Simulation summary

Experimentally, Si3N4 (Fd-3m) at ambient pressure has a band gap of 4.85 eV (powder, soft X-ray emission and absorption). Within HSE06@PBE, beta-Si3N4 (P63/m) (at 2 GPa) is found to have a computed smallest direct gap of 5.995 eV.
Within LDA, orthorhombic NbZrHf2O8 (No. 25) (-1.5% [100] uniaxial strain) (remark: doubtful) is found to have a DOS near EF (about ±0.4 eV) of 0.259 states/eV per atom.
Within LDA, rhombohedral AlCd (No. 166) is found to have a V/N of 18.6 Å^3/atom.
LiCaSb (P4/nmm) (+2% biaxial strain in the (001) plane) was studied in PBEsol, where its lowest zone-center optical phonon frequency (negative if imaginary) equals 79.03 cm⁻¹.
Experimentally, PbTlI3 (Cmcm) has a band gap of 2.17 eV (single crystal, UV-vis-IR absorption spectroscopy). cubic PbTlI3 (No. 221) was studied in PBEsol, where its computed smallest direct gap equals 1.096 eV.
Within PBEsol, Ga2Al3P2As3 (R3m) (+1% uniaxial strain along [1-100]) is found to have a mean strain normal to the load axis of -0.245 %.
Within PBE, In4Ga3ScN8 (Pm) is found to have a V/N of 14.3 Å^3/atom.
Experimentally, BAs (F-43m) has a = 4.777 Å (cubic, 298 K) and a density of 5.22 g/cm³ (zincblende, 300 K). Within PBE, cubic BAs (F-43m) is found to have a unit-cell edge length a of 4.817 Å, a D_calc of 5.096 g/cc and a mean nearest-neighbor separation of 2.086 Å.
Within PET-OMat-S (machine-learned potential), tetragonal Ni9PdFeMn (No. 99) is found to have a lowest zone-center optical phonon frequency (negative if imaginary) of 102.1 cm⁻¹.
Within PBE, trigonal Bi3As3Te4Se2 (No. 156) (remark: doubtful: it includes the strain energy of another functional's geometry) is found to have an E_form of -0.05 eV atom⁻¹.
Within PBEsol, a nanosheet of VTaPdS6 is found to have a magnetic moment of 0.22 μ_B/atom.
monoclinic Ni7IrGe2Si6 (No. 6) ((001) biaxial strain, ε = +3%) was studied in PBE, where its V/N equals 13.3 Å^3/atom.
Within PET-OMat-S (machine-learned potential), SrRuNO2 (P4/mmm) is found to have a C44 of 77.90 GPa, an isotropic Poisson ratio (VRH) of 0.297, a speed of sound (longitudinal, polycrystalline) of 6.603 km s⁻¹, a polycrystalline transverse sound velocity of 3.549 km s⁻¹ and a θD from elastic constants of 509.3 K.
monoclinic TaScCl8 (No. 3) was studied in GLLB-SC, where its me* equals 3.25 m_0.
Experimentally, Co5La (P6/mmm) has a saturation moment per atom of 1.18 μB (CaCu5 type). Within WC, CaCu5-type Co5La is found to have a magnetic moment of 1.14 μ_B/atom.
Experimentally, PbBa2O4 (I4/mmm) has a band gap of 1.7 eV (tetragonal, powder). K2NiF4-type PbBa2O4 was studied in HSE06@PBE, where its computed band gap equals 2.52 eV.
Co7Si4 (P-6m2) (no spin) was studied in PBE (remark: doubtful: the average over energy may be far from the value at the Fermi level itself, and can even change the other way), where its DOS near EF (about ±0.4 eV) equals 1.110 states/eV per atom.
trigonal ZrSiC2 (No. 156) (ordered P3m1 structure with 38% unlike-atom pairs) was studied in WC (remark: doubtful: it includes the strain energy of another functional's geometry), where its energy relative to the P63mc ordering equals -28.92 meV/atom.
Within r2SCAN, cubic NiVAs (No. 216) (using the VNiSb cell parameters) is found to have a largest local spin magnetic moment μ_spin of 2.230 μ_B.
Within MACE-MPA-0 (machine-learned potential), NiAs-type ScTe (No. 194) (remark: without LO-TO splitting) is found to have a highest-frequency Γ mode without LO–TO splitting of 181 cm⁻¹.
triclinic SnZr2Mg4SiN8 (No. 1) was studied in mBJ (remark: doubtful), where its orientationally averaged effective hole mass (harmonic average) equals 2.734 m_0.
Within MACE-MPA-0 (machine-learned potential), tetragonal SnTi2PbO6 (No. 123) is found to have a V/N of 12.4 Å^3/atom.
rhombohedral Zr3Ge3N8 (No. 166) was studied in PET-OMat-S (machine-learned potential), where its V/N equals 12.2 Å^3/atom.
cubic CaTlCl3 (No. 221) was studied in PBE, where its isotropic shear modulus μ (Hill approximation) equals 11.54 GPa, its Young's modulus (Voigt–Reuss–Hill average) equals 30.04 GPa, its C11 equals 54.85 GPa, its C12 equals 10.42 GPa and its C44 equals 7.20 GPa.